Simulation summary

GeSi5N8 (Pm), -2.25% uniaxial strain along [001] by PET-MAD-S 1.6 (machine-learned potential) => volume 11 Å³ per atom
orthorhombic iron(II) selenide (FeSe) (Cmme), at 1 GPa by DFT-LDA => magnetic moment 0.0 μB per atom
rhombohedral Sn$_2$Ge$_3$Se$_3$Te$_2$ (R3m), +2.4% uniaxial strain parallel to [010] by DFT (PBE) => volume 28 Å³ per atom
trigonal SnInAg$_2$ (P3m1), (0001) in-plane biaxial strain of -2% by DFT (PBEsol) => strain normal to the (0001) plane 2.036 %
Be2ZnCd3O6 (P1) by HSE06@PBE => theoretical band gap 2.2 eV
Nb2TiVS8 (Cm), +1% biaxial strain in the (001) plane by PET-OMat-S (machine-learned potential) => energy relative to the unstrained cell 1.144 meV/atom, mean in-plane stress, positive in tension 0.598 GPa
orthorhombic CuNiHf$_2$ (Amm2), (001) in-plane biaxial strain of -1% by DFT (PBEsol) => volume 16 Å³ per atom
ScVSe2Te2 (P-6m2, no. 187), (0001)-plane biaxial strain: +2% by PBE+D3(BJ) => magnetic moment 0.1 μB per atom
orthorhombic PtTiSi$_2$ (Pmmm) by PET-MAD-S 1.6 (machine-learned potential) (remark: doubtful) => volume 14 Å³ per atom
hexagonal boron arsenide (BAs) (P-6m2) by rev-vdW-DF2 => elastic constant C33 24.47 GPa, elastic constant C44 5.80 GPa
hexagonal InZrMgC (P-6m2) by SevenNet-l3i5 (machine-learned potential) => bulk modulus 62 GPa
orthorhombic GaInPAs (Pmm2) by DFT (PBE) => lowest optical phonon at the zone centre (negative if imaginary) 64.73 cm⁻¹
BiSb$_3$Te$_6$, 2D sheet, strained +1% along both in-plane axes by PBE+D3(BJ) => electron affinity 4.5 eV
monoclinic Zr$_3$HfN$_4$ (C2/m), -1.2% uniaxial strain parallel to [100] by r2SCAN meta-GGA => theoretical band gap 0.0 eV
rhombohedral Ta$_3$Zr$_2$ (R-3m) by PET-OMat-S (machine-learned potential) => volume 20 Å³ per atom
hexagonal MoZrN$_2$ (P-6m2), +1.5% (0001) biaxial strain, out-of-plane dimension fixed by MACE-MPA-0 (machine-learned potential) => energy relative to the unstrained cell 10.06 meV/atom, mean in-plane stress, positive in tension 9.123 GPa
monoclinic Sn$_2$Ba$_2$N$_3$F$_3$ (Cm) by DFT (PBE) (remark: doubtful) => density of states within about 0.2 eV of the Fermi level 0.244 states/eV per atom
tetragonal NbZr$_2$Hf$_2$N$_5$ (I4/mmm), (110) in-plane biaxial strain of +1% by DFT (PBE) => strain normal to the (110) plane -0.354 %
α-germanium monoselenide (Pnma), +1.5% strain along [001], no Poisson relaxation by r²SCAN+rVV10 => mean distance to the nearest neighbour 2.558 Å, shortest distance from Se to its first shell of neighbours 2.558 Å, longest distance from Se to its first shell of neighbours 2.564 Å
MgCAg3 (Pm-3m) by DFT (PBEsol) => theoretical band gap 0.0 eV
GeBrI, 2D sheet, strained +1% along both in-plane axes by PET-OMat-S (machine-learned potential) => energy relative to the unstrained cell 0.919 meV/atom, mean in-plane stress, positive in tension 0.282 N/m
hexagonal Au$_5$Rb (P6/mmm) by DFT-LDA => density 14.40 g/cm³, mean distance to the nearest neighbour 2.837 Å, lattice constant a 5.686 Å, lattice constant c 4.408 Å, mean distance from the Rb site to its 18 nearest neighbours 3.493 Å; vs measured: a = 5.762, c = 4.442 Å (diffraction)
monoclinic titanium orthosilicate (TiSiO$_4$) (P2), -3.6% uniaxial strain parallel to [010] by DFT (PBEsol) => energy relative to the unstrained cell 4.375 meV/atom, uniaxial stress, positive in tension -2.143 GPa
TlBr, sheet, +1.6% biaxial strain in its plane by r2SCAN meta-GGA => electron affinity 2.4 eV